TiNb3O8 (Immm), at 16 GPa
functional: PET-OMat-S (machine-learned potential)
mean atomic volume: 11.2 Å³/atom

CsAgF3 (I4/mcm)
functional: r²SCAN
unit cell dimension a: 6.326 Å
lattice parameter c: 8.730 Å
crystallographic density D_x: 5.661 g/cm^3
mean nearest-neighbour (NN) spacing: 2.325 Å
d_min(Ag–first shell): 2.104 Å
distance from Ag to its farthest first-shell neighbor: 2.183 Å
measured: a = 6.489, c = 8.52 Å (diffraction)

monoclinic BaSbCl (Cc, monoclinic), uniaxial strain ε = +1% along [010]
functional: SevenNet-0+D3(BJ) (machine-learned potential)
remark: doubtful: it relaxed to a cell whose proportions differ from the given one's by over 8%
mean atomic volume: 36.9 Å³/atom

tetragonal lutetium orthotantalate (P-4m2, tetragonal), under 2.5 GPa pressure
functional: PBEsol
unit cell dimension a: 3.517 Å
lattice parameter c: 5.194 Å
crystallographic density D_x: 10.85 g/cm^3
mean nearest-neighbour (NN) spacing: 2.066 Å
avg. NN distance at the Lu site (4 neighbors): 2.121 Å
measured: LuTaO4 (phase not stated) at ambient pressure: density = 9.75 g/cm³